DFT results

formula, symmetry, system, method, remark, ΔEf [eV atom⁻¹], measured
Na2W2O7, Cmce, -, DFT (LDA), -, -2.40, formation enthalpy = -574.8 kcal/mol (298 K)
dwornikite (NiSO4·H2O), -, -, LAK, -, -1.43, -
rock-salt SrO, Fm-3m, -, SCAN, -, -2.99, formation enthalpy = -592 kJ/mol (298 K)
B2 MgAg, Pm-3m, -, r2SCAN+D4, -, -0.20, "formation enthalpy = -36.9 kJ/mol (at 273 K, by solution calorimetry)"
NaH3Se2O6, P2_1/c, -, LAK, -, -1.11, "formation enthalpy = -1316.6 kJ/mol (single crystal, 298.15 K, solution/reaction calorimetry)"
orthorhombic InVO4, -, -, BLYP, -, -2.16, -
BaHgSe2, Pmc21, -, "r2SCAN, corrected for spin-orbit coupling", -, -1.37, -
chalcopyrite AgGaSe2, I-42d, -, revTPSS, -, -0.37, "formation enthalpy = -239.4 kJ/mol (298 K, EMF)"
3R-ZrCl2, -, -, vdW-DF3-opt2, -, -1.92, ZrCl2 (phase not stated): formation enthalpy = -502 kJ/mol (298.15 K)
Heusler Rh2CuSn, Fm-3m, -, hybrid DFT (HSE06), -, -0.54, -
benitoite (BaTiSi3O9), -, -, BEEF-vdW, -, -2.96, -
L12 Mn3Ir, Pm-3m, -, hybrid DFT (HSE06), -, -0.33, -
rutile ZnF2, -, -, DFT (PBEsol), -, -2.30, "formation enthalpy = -764.4 kJ/mol (298 K, fluorine bomb calorimetry)"
AlCl3, C2/m, on the r2SCAN+rVV10 structure, RPA, -, -1.83, formation enthalpy = -704 kJ/mol (298 K)
KV2O4(IO3)3, Ima2, -, r2SCAN+D3, -, -1.28, -
NaSb, P21/c, -, rev-vdW-DF2, -, -0.34, "formation enthalpy = -15.8 kcal/mol (monoclinic, 298 K)"
InPS4, I-4, -, r2SCAN+D4, -, -0.50, -
marshite (CuI), -, -, PBE0, -, -0.39, formation enthalpy = -67.8 kJ/mol (298.15 K)
Bi2Ga4O9, Pbam, -, B3LYP, -, -1.75, -
LuAu2, I4/mmm, -, "PET-OMATPES (a learned potential that was trained on r2SCAN), at its own relaxed structure and not DFT's", -, -0.96, -
Cs2Ag2TiS4, P42/mcm, -, revTPSS, -, -1.01, -
YNiC2, Amm2, -, revTPSS, -, -0.40, -
cubic BaSnO3, Pm-3m, -, hybrid DFT (HSE06), -, -2.25, -
NaB15, Imma, -, MS2, -, -0.07, -
rutile MnF2, P42/mnm, -, r2SCAN+D3, D3 may have made this false, -2.92, formation enthalpy = -2.75 eV/atom (298 K)
Bi4Si3O12, I-43d, -, hybrid DFT (HSE06), -, -2.04, -
1T-SnSe2, -, -, DFT (r2SCAN), -, -0.43, "formation enthalpy = -124.7 kJ/mol, or -0.4308 eV/atom (298 K)"
LiInS2, Pna21, -, MS2, -, -1.01, -
ilmenite NiTiO3, R-3, -, DFT (PBEsol), -, -2.14, formation enthalpy = -1201 kJ/mol (298 K)
Zn2MoO4(SeO3), P2_1, -, revPBE+D3, D3 may have made this false, -1.39, -
L12 FePt3, -, -, MS2, -, -0.25, formation enthalpy = -82.6 kJ/mol (give or take 0.024)
BaMnO3, P6_3mc, -, revPBE, -, -2.17, -